Within PBEsol, a (11-20) slab of HfTe (about 7 Å thick, with Se for the outermost Te) is found to have an average nearest-neighbor distance ⟨d_NN⟩ of 2.738 Å, a thickness excluding van der Waals radii of 5.565 Å and a substituent–host NN distance in the slab of 2.663 Å. NiC2N2S2 in C2/m was studied in HSE06, where its calculated energy gap equals 2.7 eV. Experimentally, it has a band gap of 2.5 eV (powder, diffuse reflectance).